DFT results

Ca<sub>10</sub>Si<sub>3</sub>O<sub>12</sub>(SO<sub>4</sub>)<sub>3</sub>F<sub>2</sub> (space group Pm)
functional: diffusion Monte Carlo on cohesion (with LDA's fixed nodes)
DMC atomization energy per atom: 5.61 eV atom⁻¹

Sc<sub>2</sub>Rh<sub>3</sub>Au<sub>3</sub> (102) surface (space group Pmmm)
functional: r²SCAN
surface formation energy: 1.8 J/m2

boron subarsenide (B<sub>6</sub>As), (01-12) facet
functional: r²SCAN
surface formation energy: 2.4 J/m2

CaPbTe<sub>2</sub> (210) surface (space group P4/mmm)
functional: r2SCAN+rVV10
surface formation energy: 0.5 J/m2

FeCo<sub>6</sub> (space group C2/m)
functional: r²SCAN
K<sub>0</sub>: 204 GPa

Sc<sub>3</sub>CO<sub>2</sub> (space group Immm)
functional: r²SCAN
E<sub>form</sub>: -2.6 eV atom⁻¹

CsCl-type TiRu
functional: the RPA on formation and cohesion (on r2SCAN's orbitals)
remark: from hcp Ti
random-phase-approximation (RPA) formation energy: -0.79 eV atom⁻¹
experiment: formation enthalpy -154 kJ/mol (by calorimetry)

Lu<sub>2</sub>Cu(SO<sub>4</sub>)<sub>2</sub>(TeO<sub>3</sub>)<sub>2</sub> (space group P-1)
functional: r2SCAN+rVV10
net spin moment: 0.0 Bohr magnetons per atom

BaMgF<sub>4</sub> (space group Cmc2<sub>1</sub>)
functional: r²SCAN
modulus of elasticity in shear: 34 GPa
Young's modulus: 86 GPa
experiment: shear modulus 33.18 GPa (orthorhombic, 293 K, Hill average of measured single-crystal constants, ultrasonic pulse)

SmRu2Si2 (space group I4/mmm)
functional: r²SCAN
volume per atom: 17 Å³ per atom

Cs2Na2B10O17 (space group C2/c)
functional: r2SCAN+rVV10
crystallographic density D<sub>x</sub>: 3.10 g/cm³
formation energy with respect to competing phases: -6 meV atom⁻¹
atomisation energy per atom: 6.32 eV atom⁻¹

rock-salt CaS (space group Fm-3m)
functional: derived from diffusion Monte Carlo on cohesion (with LDA's fixed nodes) and from the RPA on formation and cohesion (on r2SCAN's orbitals)
amount by which the random phase approximation underestimates the cohesive energy: 0.26 eV atom⁻¹

Ba<sub>2</sub>PCl (space group R-3m)
functional: HSE06, with r2SCAN's spin-orbit correction
calculated absorber band gap in the cell: 1.93 eV

Eu<sub>2</sub>ZnGe<sub>3</sub> (space group P6<sub>3</sub>/mmc)
functional: r²SCAN
volume per atom: 23 Å³ per atom

Li<sub>2</sub>Mn<sub>3</sub>F<sub>8</sub> (space group R-3m)
functional: r2SCAN+U
remark: the magnetic order is undecided
net spin moment: 1.2 Bohr magnetons per atom

AuCu3-type YTl<sub>3</sub>
functional: derived from the RPA on formation and cohesion (on r2SCAN's orbitals)
RPA formation energy of the compound per Tl atom: -0.36 eV